Simulation summary

1. GaN (space group P-6m2): vdW-DF3-opt2 cell volume per atom 13.4 Å³ per atom; vs expt.: GaN (P63mc): volume 11.52 Å³/atom (diffraction)